Simulation summary

formula	space group	theory	remark	result	experiment
Ti-Cr-Al-Sn compound Ti<sub>4</sub>Cr<sub>2</sub>AlSn	I-42d, tetragonal	r2SCAN meta-GGA	-	maximum local moment m<sub>max</sub> 3.24 μB; μ<sub>0M</sub> 0.08 T; magnitude of the spin polarisation P at the Fermi energy 78 %	-
Ba2Fe2O5	Ama2	r2SCAN meta-GGA	-	maximum local moment m<sub>max</sub> 3.54 μB; μ<sub>0M</sub> 0.00 T; energy of the lowest non-ferromagnetic order relative to the ferromagnetic state -297.2 meV per magnetic atom	BaFeO2.5 (monoclinic vacancy-ordered perovskite, P21/c): ordered moment = 4.2 μB (for Fe, 300 K, neutron powder diffraction)
Co1 F6 Sb1	P-1, triclinic	r²SCAN+U+rVV10	-	maximum local moment m<sub>max</sub> 2.61 μB; μ<sub>0M</sub> 0.00 T; energy of the lowest non-ferromagnetic order relative to the ferromagnetic state -4 meV per magnetic atom	-
Ti-W-Ni compound TiW<sub>2</sub>Ni	Pmm2, orthorhombic	r2SCAN meta-GGA	the magnetic order is undecided	maximum local moment m<sub>max</sub> 0.27 μB; μ<sub>0M</sub> 0.00 T; magnitude of the spin polarisation P at the Fermi energy 0.00 %; energy of the lowest non-ferromagnetic order relative to the ferromagnetic state 0.0 meV per magnetic atom	-
Fe-Ni-Pd-Al compound Fe<sub>2</sub>NiPdAl<sub>4</sub>	P4/mmm, tetragonal	r²SCAN+rVV10	-	maximum local moment m<sub>max</sub> 2.42 μB; μ<sub>0M</sub> 0.10 T; magnitude of the spin polarisation P at the Fermi energy 19 %; energy of the lowest non-ferromagnetic order relative to the ferromagnetic state -114.5 meV per magnetic atom	-
As2 Co1 Fe1 In2 O10 Th4	P-4m2, tetragonal	r2SCAN meta-GGA	-	maximum local moment m<sub>max</sub> 3.02 μB; μ<sub>0M</sub> 0.00 T; energy of the lowest non-ferromagnetic order relative to the ferromagnetic state -127.1 meV per magnetic atom	-
MnSe2	Pnnm	r2SCAN meta-GGA	-	maximum local moment m<sub>max</sub> 4.31 μB; μ<sub>0M</sub> 0.00 T; energy of the lowest non-ferromagnetic order relative to the ferromagnetic state -86 meV per magnetic atom	MnSe2 (P-3m1): saturation moment per atom = 1.3 μB (monolayer, film, approximate, MBE-grown on GaSe-seeded GaAs); MnSe2 (cubic, Pa-3): ordered moment = 5 μB (for Mn, 4.2 K)
La-Co-Pd-Bi compound La<sub>10</sub>CoPdBi<sub>10</sub>	P-4, tetragonal	r2SCAN meta-GGA	the magnetic order is undecided	maximum local moment m<sub>max</sub> 1.88 μB; μ<sub>0M</sub> 0.03 T; magnitude of the spin polarisation P at the Fermi energy 22 %; energy of the lowest non-ferromagnetic order relative to the ferromagnetic state -1 meV per magnetic atom	-
Fe<sub>6</sub>CoGe (iron cobalt germanide)	R-3m, rhombohedral	r2SCAN meta-GGA	-	maximum local moment m<sub>max</sub> 2.93 μB; μ<sub>0M</sub> 2.18 T; magnitude of the spin polarisation P at the Fermi energy 37 %; energy of the lowest non-ferromagnetic order relative to the ferromagnetic state 47 meV per magnetic atom	-
Ti4Fe2Ru7Al	R-3m	r2SCAN meta-GGA	-	maximum local moment m<sub>max</sub> 3.32 μB; μ<sub>0M</sub> 0.00 T; magnitude of the spin polarisation P at the Fermi energy 0.00 %; energy of the lowest non-ferromagnetic order relative to the ferromagnetic state -15 meV per magnetic atom	-
GdRu<sub>3</sub>B<sub>2</sub> (gadolinium ruthenium boride)	P6/mmm, hexagonal	r2SCAN meta-GGA	-	maximum local moment m<sub>max</sub> 7.12 μB; μ<sub>0M</sub> 0.96 T; magnitude of the spin polarisation P at the Fermi energy 18 %; energy of the lowest non-ferromagnetic order relative to the ferromagnetic state 35 meV per magnetic atom	-
NiV<sub>2</sub>O<sub>5</sub> (nickel vanadium oxide)	C2/c, monoclinic	r²SCAN+U	the magnetic order is undecided	maximum local moment m<sub>max</sub> 1.69 μB; μ<sub>0M</sub> 0.49 T; energy of the lowest non-ferromagnetic order relative to the ferromagnetic state 1 meV per magnetic atom	-
Mg2FeCoGe2	#115	r2SCAN meta-GGA	-	maximum local moment m<sub>max</sub> 2.76 μB; μ<sub>0M</sub> 0.00 T; magnitude of the spin polarisation P at the Fermi energy 0.00 %	-
PdVSe<sub>4</sub> (palladium vanadium selenide)	P6<sub>3</sub>/mmc, hexagonal	r2SCAN meta-GGA	the magnetic order is undecided	maximum local moment m<sub>max</sub> 1.43 μB; μ<sub>0M</sub> 0.00 T; magnitude of the spin polarisation P at the Fermi energy 0.00 %; energy of the lowest non-ferromagnetic order relative to the ferromagnetic state -1 meV per magnetic atom	-
Sc-Mo-Be compound ScMoBe<sub>4</sub>	P6<sub>3</sub>/mmc, hexagonal	r2SCAN meta-GGA	-	maximum local moment m<sub>max</sub> 0.71 μB; μ<sub>0M</sub> 0.00 T; magnitude of the spin polarisation P at the Fermi energy 0.00 %; energy of the lowest non-ferromagnetic order relative to the ferromagnetic state -19 meV per magnetic atom	-
CoRh<sub>3</sub>O<sub>6</sub> (cobalt rhodium oxide)	R-3m, rhombohedral	r²SCAN+U	-	maximum local moment m<sub>max</sub> 2.48 μB; μ<sub>0M</sub> 0.00 T; magnitude of the spin polarisation P at the Fermi energy 0.00 %; energy of the lowest non-ferromagnetic order relative to the ferromagnetic state -7 meV per magnetic atom	-